{"compound": "CaCuP", "space_group": "#194", "method": "rev-vdW-DF2", "near-Fermi-level density of states (DOS, window half-width ≈ 0.2 eV) [states/eV per atom]": 0.136}
{"compound": "SrRuRhP₂", "space_group": "#119", "method": "DFT-HSE06", "incompressibility [GPa]": 101}
{"compound": "InGa₂Al₂N₅", "space_group": "#44", "method": "PET-MAD-S 1.6 (machine-learned potential)", "formation enthalpy [eV atom⁻¹]": -0.91}
{"compound": "Cd₃Zn₅S₈", "space_group": "#156", "method": "r2SCANh", "calculated Eg [eV]": 2.46}
{"compound": "SnGe3Se2Te2", "space_group": "R3m", "method": "HISS", "calculated Eg [eV]": 0.78}
{"compound": "Rb₂TlKH₄", "space_group": "#65", "method": "r2SCAN+D3(BJ)-ATM+SOC", "mh* (harmonic average over directions) [mₑ]": 1.074}
{"compound": "δ-GaSe", "system": "+2% axial strain along [1-100] at fixed cross-section", "observed": "GaSe (P63mc): band gap = 2.3 eV (film, 3 layers, 77 K, scanning tunnelling spectroscopy)", "method": "r2SCAN0", "calculated Eg [eV]": 2.51}
{"compound": "HfSnSe₄", "space_group": "#10", "system": "in the HfTiSe₄ lattice", "method": "r2SCAN+D3(BJ)", "mean NN distance [Å]": 2.647, "mean Sn-site bond distance (CN = 6) [Å]": 2.671}
{"compound": "KNaLi₂Be₄Sb₃P", "space_group": "#8", "method": "DFT-PBEsol", "crystal density [g/cm3]": 3.661, "mean NN distance [Å]": 2.523, "cell parameter a [Å]": 17.50, "length of lattice vector b [Å]": 4.041, "unit-cell parameter c [Å]": 6.992, "lattice parameter β (conventional cell) [degrees]": 111.2}
{"compound": "Mn2OsC6As6", "space_group": "P-31m", "method": "r2SCAN+SOC", "net magnetization [Bohr magnetons per atom]": 0.67}
{"compound": "InB₃P₂Sb₂", "space_group": "#115", "method": "DFT-r2SCAN", "volume [Å3/atom]": 18.1}
{"compound": "ScGa3InN5", "space_group": "Imm2", "method": "DFT-r2SCAN", "formation enthalpy [eV atom⁻¹]": -0.46}